Calculations on CdZnGeSe4 (I-4) (-4.5% biaxial strain in (001), no Poisson relaxation) with TPSS (remark: doubtful) yield an orientationally averaged effective hole mass (harmonic average) of 0.527 mₑ.

Calculations on UCuGa (P-62m) with HSE06 (remark: doubtful: it relaxed to a cell whose proportions differ from the given one's by over 8%) yield a calculated band gap of 0.00 eV.

Calculations on ordered Mg0.5Cd0.5Te (Amm2) (uniaxial [010] strain of +2%) with HSE06 yield a length of lattice vector a of 4.654 Å, a b of 9.509 Å, a lattice constant c of 12.85 Å, a mass per unit volume of 4.578 g/cm³, a mean NN distance of 2.817 Å and a shortest center-to-vertex distance in the Te coordination polyhedron of 2.801 Å.

Calculations on Zn5HgTe6 (P1) with PET-OMAD-S (machine-learned potential) yield an enthalpy of formation of -0.24 eV per atom.

With PBEsol+SOC, we obtain for UPSe (P4/nmm) (uniaxial [001] strain of +0.8%) (remark: doubtful) a net magnetic moment μ of 0.52 Bohr magnetons per atom. Experiment gives unstrained UPSe (I4/mmm) a saturation moment per atom of 0.3433 μB (5 K, spontaneous moment from easy-axis magnetisation).

Calculations on HfNb4N5 (C2/m) with r2SCAN yield a mass per unit volume of 9.386 g/cm³, a mean NN distance of 2.180 Å, a length of lattice vector a of 10.63 Å, a b of 3.107 Å, a lattice constant c of 7.536 Å and a cell angle beta (conventional cell) of 118.2 degrees.

Calculations on CrMg6 (Fm-3m) with PET-OMat-S (machine-learned potential) (remark: not the ground state) yield an atomic volume of 22.7 Å^3/atom.

With r2SCAN, we obtain for HfMoCN (P3m1) (remark: doubtful) an enthalpy of formation of -0.55 eV per atom.

Calculations on ZrRh2Cu (I4/mmm) with SevenNet-0 (machine-learned potential) yield a G_VRH of 17.72 GPa, a modulus of elasticity (Hill average) of 51.64 GPa, a C11 of 248.7 GPa, a C12 of 153.0 GPa, a C13 of 198.6 GPa and a C33 of 203.6 GPa.

Calculations on Hf2Ni4ZnGa (P-3m1) with OFR2 yield a density of states within about 0.4 eV of the Fermi energy of 0.581 states/eV per atom.

With PET-OMAD-S (machine-learned potential), we obtain for ordered ZrMo1.5W0.5O8 (P1) (-0.5% (001) biaxial strain) an E_strain of 0.368 meV atom⁻¹ and an average in-plane stress (tensile positive) of -0.942 GPa.

Calculations on LaTaO4 (I4_1/a) (at 15 GPa) with r2SCAN yield a calculated band gap of 5.03 eV.

Calculations on Al2SSe2 (Cc) (+1% strain along [001], no Poisson relaxation) with DD-RSH-CAM yield a calculated band gap of 4.14 eV.

With PBEsol, we obtain for Lu4ZrAg5 (P4/mmm) an atomic volume of 21.1 Å^3/atom.

Calculations on CaEu2Al6Ge6 (P-31m) (-3% (0001) biaxial strain) with PBEsol yield a density of states within about 0.4 eV of the Fermi energy of 0.979 states/eV per atom, a degree of spin polarisation around E_F of 87.61 %, a maximum local spin moment of 6.523 μ_B, an E_strain of 19.22 meV atom⁻¹ and an average in-plane stress (tensile positive) of -5.026 GPa.

With rev-vdW-DF2, we obtain for ZrSeHBr (R3m) (remark: without LO-TO splitting) a highest-frequency Γ mode without LO–TO splitting of 1206 cm⁻¹.

With vdW-DF2, we obtain for Cs3CrO8 (I-42m) an enthalpy of formation of -1.42 eV per atom.

With PET-OMat-S (machine-learned potential), we obtain for Fe3Co6Ni2Pd4 (P1) a lowest optical phonon frequency at Γ (imaginary shown as negative) of 43.56 cm⁻¹.

Calculations on Pb3Cl4Br2 (P-3m1) with PBEsol yield a calculated band gap of 2.83 eV.

Calculations on DyAgCu3Au (R3m) with HSE06 yield a net magnetic moment μ of 0.88 Bohr magnetons per atom.

With r2SCAN, we obtain for Cs2N3Cl (P4/mbm) a bulk modulus K of 18 GPa.

Calculations on Ag2HgGeSe4 (Pmn21) (+1% biaxial strain in the (001) plane) with r2SCAN yield a length of lattice vector a of 8.325 Å, a b of 7.446 Å, a lattice constant c of 6.934 Å, a mass per unit volume of 6.218 g/cm³, a mean NN distance of 2.481 Å and a shortest center-to-vertex distance in the Hg coordination polyhedron of 2.658 Å.

Calculations on HfTaSi4C6 (Cm) with PBEsol yield an atomic volume of 11.7 Å^3/atom.

With LDA, we obtain for Cu3VSe2Te2 (I-4m2) (remark: doubtful) an electron band mass of 1.36 mₑ.

With r2SCAN, we obtain for ZnGa2S2TeSe (P1) (uniaxial [001] strain of -0.8%) a photon energy at which the absorption coefficient reaches 10 μm⁻¹ of 2.812 eV, a reflectivity R(λ = 589 nm) of 25.11 %, a n at 589 nm of 3.008, a k (589 nm) of 0.037, a n at 193 nm of 2.207 and a k (193 nm) of 2.170.

Calculations on Ni2AgS4 (P2/m) (-0.8% (001) biaxial strain) with r2SCAN yield a length of lattice vector a of 5.947 Å, a b of 6.903 Å, a lattice constant c of 6.464 Å, a mass per unit volume of 4.952 g/cm³, a mean NN distance of 2.267 Å and a shortest center-to-vertex distance in the Ag coordination polyhedron of 2.465 Å.

With PBEsol+U+SOC, we obtain for infinite-layer YNiO2 a calculated band gap of 0.00 eV.

Calculations on ordered Ba1.5Sr0.5SiO4 (Amm2) with HSE06 yield a mass per unit volume of 6.017 g/cm³, a mean NN distance of 2.052 Å, a length of lattice vector a of 5.411 Å, a b of 5.410 Å, a lattice constant c of 12.89 Å and a ⟨d_NN⟩ (Si site, 6-fold coordination) of 1.859 Å.

With LDA, we obtain for FeRh2In (Pm-3m) a density of states within about 0.4 eV of the Fermi energy of 0.812 states/eV per atom, a degree of spin polarisation around E_F of -62.80 % and a maximum local spin moment of 3.179 μ_B.

Calculations on MgHg2Te3 (P-3m1) (same cell size and shape as CdHg2Te3) with optB88-vdW yield a calculated band gap of 0.00 eV.

Calculations on MnCN2 (P6_3/mmc) with G0W0+BSE (remark: not the ground state) yield a binding energy of the first direct exciton of 0.513 eV and an index of refraction n at a wavelength of 589 nm accounting for electron-hole attraction of 2.031.

Calculations on LaCoIr (Imma) (at 20 GPa) with HSE06 yield a density of states within about 0.2 eV of the Fermi energy of 0.287 states/eV per atom.